Calculated properties

formula & symmetry & functional & calculated smallest valence-to-conduction band separation at the same k-point [eV] & experiment \\
\hline
monoclinic calcium silver oxide (CaAg$_2$O$_4$) & C2/c & HSE & 2.66 & - \\
tetragonal lithium orthovanadate (Li$_3$VO$_4$) & I-42m & r²SCAN & 4.54 & Li3VO4 (Pmn21): optical gap = 3.87 eV (single crystal, UV-visible transmission edge) \\
cubic yttrium nickel oxide (Y$_2$Ni$_2$O$_7$) & Fd-3m & HSE & 1.82 & - \\
trigonal cesium yttrium iodide (Cs$_3$Y$_2$I$_9$) & P-3m1 & HSE & 3.79 & - \\